At the HSE06 level, Sn4AuCo (space group #123) shows a volume of 22.0 Å^3/atom. At the MS-PBEl level, La2Fe2Al2C (space group C2/m) shows a volume of 18.8 Å^3/atom. At the r2SCAN+SOC level, Cu2PtNiSr4P4 (space group #44) (biaxially strained by +2% in the (001) plane) shows a volume of 21.4 Å^3/atom. According to PBEsol+D3(BJ), AlCaSr2 (space group #99) has a volume of 35.7 Å^3/atom. At the PBEsol level, GaInZn4O7 (space group #194) (+1% uniaxial deformation along [1-100]) shows a volume of 11.8 Å^3/atom. According to OFR2, PtBaRb2O4 (space group #119) has a volume of 18.2 Å^3/atom. According to r2SCAN+D3(BJ)+SOC, BiSAt (space group P21/m) has a volume of 36.4 Å^3/atom. At the PET-OMat-S (machine-learned potential) level, Ca4LaYN4 (space group P2/m) shows a volume of 21.4 Å^3/atom. According to rVV10, CuAlTe2 (space group Pm) (at 0.5 GPa) has a volume of 26.5 Å^3/atom. At the WC level, MoN2 (space group P63/mmc) (at 5 GPa) shows a volume of 9.2 Å^3/atom. At the HSE06 level, RbSbCl3F (space group #1) shows a volume of 33.2 Å^3/atom. At the r2SCAN-L level, ordered Mg2Si0.5Ge0.5O4 (space group #156) shows a volume of 10.6 Å^3/atom. At the r2SCAN+D3(BJ) level, Hf2TaV3C4 (space group C2) shows a volume of 12.3 Å^3/atom. At the MACE-MPA-0 (machine-learned potential) level, Zr2MoCN (space group C2) shows a volume of 13.6 Å^3/atom. At the SCAN level, MoSi2-type AlCr2 (-1% uniaxial deformation along [100]) shows a volume of 12.1 Å^3/atom. According to r²SCAN, Sc2RbCl7 (space group #65) has a volume of 26.4 Å^3/atom. According to optB88-vdW, Pt2ZrS2Te4 (space group #156) (under 1.5 GPa) has a volume of 24.2 Å^3/atom. At the HSE06 level, IrPt5 (space group C2/m) shows a volume of 15.0 Å^3/atom. According to LDA, K2PtS2 (space group Immm) has a volume of 22.3 Å^3/atom. In the lab, K2PtS2 (Immm) shows a volume of 23.82 Å³/atom (diffraction). At the SevenNet-0 (machine-learned potential) level, GaSr2BaO (space group #123) shows a volume of 29.2 Å^3/atom. At the SCAN+rVV10 level, beta-Cr2N shows a volume of 9.5 Å^3/atom. In experiments on it, the volume is 9.97 Å³/atom (diffraction). According to N12, AuCoP (space group #129) (remark: doubtful: it relaxed to a cell whose proportions differ from the given one's by over 8%) has a volume of 13.3 Å^3/atom. According to PET-MAD-S 1.6 (machine-learned potential), BeSr2N2 (space group #139) has a volume of 17.3 Å^3/atom. At the PBEsol level, Pb4SrSe5 (space group #71) shows a volume of 28.8 Å^3/atom. According to SevenNet-0 (machine-learned potential), V3Ba2O9 (space group #4) has a volume of 16.0 Å^3/atom. When it is measured, the volume is 14.70 Å³/atom (diffraction). According to MS0, Ca2Sc6O (space group Fm-3m) has a volume of 24.8 Å^3/atom. At the PET-OMAD-S+D3(BJ) (machine-learned potential) level, ordered BeHgS0.5Te1.5 (space group #25) (biaxially strained by -1% in the (001) plane) shows a volume of 24.4 Å^3/atom. At the r²SCAN level, TaPt (space group Pmma) shows a volume of 16.2 Å^3/atom. According to r²SCAN, Ga3CdRh2 (space group #69) has a volume of 17.9 Å^3/atom. According to optPBE-vdW, ordered Hf0.25Zr0.5Ti0.25O2 (space group #111) (biaxially strained by -0.5% in the (100) plane) has a volume of 11.0 Å^3/atom. According to r²SCAN, ordered CdS0.2Te0.8 (space group #82) has a volume of 33.0 Å^3/atom. According to HSE06, CuV2S4 (space group #44) (under 5 GPa) has a volume of 16.8 Å^3/atom.